{"compound": "SrSn3Ti4O12", "space_group": "Amm2", "system": "-1% uniaxial strain along [010]", "method": "GGA-PBEsol", "remark": "doubtful", "direction-averaged hole mass m_h (harmonic mean) [m_e]": 0.760}
{"compound": "Ti2Co2Pd2GaAl", "space_group": "P-4m2", "system": "constrained to the Mn2Co2Pd2GaAl lattice", "method": "HSE", "calculated band gap [eV]": 0.00}
{"compound": "AgCd2GaS4", "space_group": "Pmn21", "system": "-4.5% biaxial strain in the (001) plane", "method": "GGA-PBEsol", "average volume per atom [Å³ per atom]": 21.7, "experiment": "unstrained AgCd2GaS4 (Pmn21): volume = 23.30 Å³/atom (293 K, diffraction)"}
{"compound": "HgPb3Se2Te2", "space_group": "R3m", "method": "PET-MAD-S 1.6 (machine-learned potential)", "remark": "without LO-TO splitting", "maximum zone-center phonon frequency (no LO-TO splitting) [1/cm]": 137}
{"compound": "white tin (Sn)", "system": "+2.25% [110]/[001] shear strain", "method": "r²SCAN", "electronic density of states near the Fermi level (within about 0.2 eV) [states/eV per atom]": 0.444, "Fermi-surface average of v_F [10⁵ m/s]": 13.20, "energy difference ΔE with respect to the unstrained lattice [meV/atom]": 0.996, "τ [GPa]": 0.547}
{"compound": "BaCr2O5", "space_group": "Pmmn", "system": "ε_[001] = +4.5%, uniaxial", "method": "r²SCAN", "total magnetic moment per atom [μB per atom]": 0.00}
{"compound": "Mg2In3", "space_group": "R-3m", "system": "-4.5% biaxial strain in the (11-20) plane", "method": "SevenNet-0 (machine-learned potential)", "average volume per atom [Å³ per atom]": 24.5}
{"compound": "Pb2C", "space_group": "Fm-3m", "method": "PET-OMAD-S (machine-learned potential)", "C11 [GPa]": 101.0, "C12 [GPa]": 42.69, "C44 [GPa]": -17.73}
{"compound": "InAl3SbAs3", "space_group": "Pmm2", "method": "r²SCAN", "calculated E_g^dir [eV]": 1.188}
{"compound": "HfWO4", "space_group": "P4/nmm", "system": "+1% (001) biaxial strain", "method": "r²SCAN", "electronic density of states near the Fermi level (within about 0.4 eV) [states/eV per atom]": 0.660, "energy difference ΔE with respect to the unstrained lattice [meV/atom]": 4.025, "mean biaxial stress (tension positive) [GPa]": 6.833}
{"compound": "Pb2RuTaO6", "space_group": "P4/mmm", "method": "PBEsol+DMFT", "long-time d-shell moment in the paramagnet (maximum over sites) [Bohr magnetons]": 0.547, "instantaneous d-shell moment (maximum over sites) [Bohr magnetons]": 1.348, "quasiparticle mass enhancement": 1.818}
{"compound": "VMn3Te8", "space_group": "R-3m", "method": "r²SCAN+rVV10", "average volume per atom [Å³ per atom]": 27.0}
{"compound": "C14H4S12", "space_group": "P-1", "method": "HSE06+D3(BJ)", "calculated E_g^dir [eV]": 2.034}
{"compound": "LiCaCl3", "space_group": "Cmc21", "system": "+3.38% shear strain between [001] and [010]", "method": "LDA", "energy difference ΔE with respect to the unstrained lattice [meV/atom]": 1.000, "τ [GPa]": 0.467}
{"compound": "Hf2Ge", "space_group": "I4/mcm", "system": "+1.5% uniaxial strain along [001], other dimensions held", "method": "r²SCAN", "remark": "doubtful", "electronic density of states near the Fermi level (within about 0.2 eV) [states/eV per atom]": 0.362}
{"compound": "Mo2ZnC", "space_group": "R-3m", "method": "GGA-PBEsol", "formation enthalpy [eV atom⁻¹]": -0.01}
{"compound": "PbWS2Se2", "space_group": "C2/m", "method": "r²SCAN+rVV10", "average volume per atom [Å³ per atom]": 24.3}
{"compound": "AuPF6", "space_group": "F-43m", "method": "r²SCAN", "average volume per atom [Å³ per atom]": 14.4}
{"compound": "La5RuSe4", "space_group": "I4/m", "method": "GGA-PBEsol", "electronic density of states near the Fermi level (within about 0.2 eV) [states/eV per atom]": 0.932}
{"compound": "TeS", "space_group": "P1", "system": "under 0.5 GPa pressure", "method": "WC", "calculated E_g^dir [eV]": 0.613}
{"compound": "C4H3BrN2", "space_group": "P2_1/c", "system": "under 2 GPa pressure", "method": "DD-r²SCANH", "calculated band gap [eV]": 5.62}
{"compound": "VRh3", "space_group": "P63/mmc", "method": "SevenNet-l3i5 (machine-learned potential)", "average volume per atom [Å³ per atom]": 13.9, "experiment": "VRh3 (Pm-3m): volume = 13.55 Å³/atom (diffraction)"}
{"compound": "δ-VPO5", "method": "GGA-PBEsol", "average volume per atom [Å³ per atom]": 13.1, "experiment": "VPO5 (Pnma): volume = 11.87 Å³/atom (diffraction)"}
{"compound": "A15 Ta3Au", "method": "TPSS", "electronic density of states near the Fermi level (within about 0.2 eV) [states/eV per atom]": 1.492}
{"compound": "CaSnO2", "space_group": "Pmmn", "method": "mBEEF", "direction-averaged hole mass m_h (harmonic mean) [m_e]": 0.764, "median of the energy distribution of optical transitions [eV]": 1.287}
{"compound": "Zr5Ni4Al", "space_group": "P4/m", "system": "ε_[110] = +1.6%, uniaxial", "method": "optPBE-vdW", "electronic density of states near the Fermi level (within about 0.2 eV) [states/eV per atom]": 0.709}
{"compound": "PbSnSeTe", "space_group": "P4mm", "system": "ε_[001] = -1.5%, uniaxial", "method": "PET-MAD-S 1.6 (machine-learned potential)", "energy difference ΔE with respect to the unstrained lattice [meV/atom]": 3.639, "tension-positive uniaxial stress [GPa]": -0.664}
{"compound": "Ga2Al4P3Sb3", "space_group": "P-4m2", "system": "-3.6% (001) biaxial strain", "method": "rMGGAC", "remark": "doubtful", "direction-averaged hole mass m_h (harmonic mean) [m_e]": 0.274}
{"compound": "Sr2Sb2O7", "space_group": "C2/m", "method": "GGA-PBEsol", "electron effective mass m* [m_e]": 0.48}
{"compound": "Li2Ga2SiS6", "space_group": "Cc", "method": "SevenNet-0 (machine-learned potential)", "average volume per atom [Å³ per atom]": 21.5}
{"compound": "In5SbS4Te5", "space_group": "P3m1", "system": "on the lattice of Bi5SbS4Te5", "method": "rev-vdW-DF2", "electronic density of states near the Fermi level (within about 0.4 eV) [states/eV per atom]": 0.364}
{"compound": "CoPt5", "space_group": "Cmmm", "method": "PET-OMat-S (machine-learned potential)", "bulk modulus B_0 [GPa]": 219}